Calculated properties

revPBE run on TiP-type ZrAs finished: theoretical energy band gap = 0.00 eV; vs measured: band gap 0 eV (metallic, no gap)
PBE run on Ni6CoMn (P4/mmm), -0.5% uniaxial strain along [001] finished: mean lateral strain ε_lat = 0.180 %
PBEsol run on ordered Sn0.25Ge0.25Si0.5O2 (C2), -1.5% biaxial strain in the (001) plane (remark: doubtful: it includes the strain energy of another functional's geometry) finished: ΔE vs. the undeformed cell = -0.977 meV atom⁻¹
WC run on AlNb (Cmmm) finished: electronic DOS in a window of about ±0.2 eV centered on the Fermi energy = 0.463 states/eV per atom